DFT results

Calculations on LaNbO4 (lanthanum niobate) (space group #115) with PBE yield a calculated direct band gap of 2.093 eV. As measured, LaNbO4 (monoclinic fergusonite, C2/c) has a band gap of 4.35 eV (powder, UV-vis diffuse reflectance).
Calculations on Pb2HfTiO6 (space group #225) (+2.25% biaxial strain in the (001) plane, other dimensions held) with GW (G₀W₀@PBE) yield a calculated direct band gap of 2.556 eV.
Calculations on ordered In0.5Al0.5P (space group #115) (+0.5% uniaxial strain along [001]) with PBE0@PBE yield a calculated direct band gap of 3.192 eV. As measured, In0.5Al0.5P (alloy, F-43m) has a smallest direct gap of 2.61 eV (film, 6e+17 carriers per cm³, p-type cladding layer in laser structure, photoreflectance).
With HSE06@PBE, we obtain for AlB5N6 (space group P-62m) (-4.5% uniaxial strain along [1-100], other dimensions held) a calculated direct band gap of 5.343 eV.
Calculations on GaBP2 (space group R3m) with PBE+D3 yield a calculated direct band gap of 1.198 eV.
Calculations on Ga6P5As (space group #25) (+0.8% biaxial strain in the (100) plane) with HSE06@PBE yield a calculated direct band gap of 1.919 eV.
Calculations on Li2BiSbO4 (space group #51) with mBJ yield a calculated direct band gap of 1.206 eV.
With r2SCAN0, we obtain for WMoSTe3 (space group Imm2) a calculated direct band gap of 1.405 eV.
With PBE0@PBE, we obtain for In2GaAlO6 (space group P-6m2) a calculated direct band gap of 4.488 eV.
Calculations on ordered In0.5Ga0.5S (space group #187) (+3% uniaxial strain along [0001]) with HSE06@PBE yield a calculated direct band gap of 2.020 eV.
With HSE06@PBE, we obtain for Y3In4AlN8 (space group C222) (+1.5% uniaxial strain along [100]) a calculated direct band gap of 1.828 eV.
With WC, we obtain for Si9Ge3N16 (space group P1) a calculated direct band gap of 3.807 eV.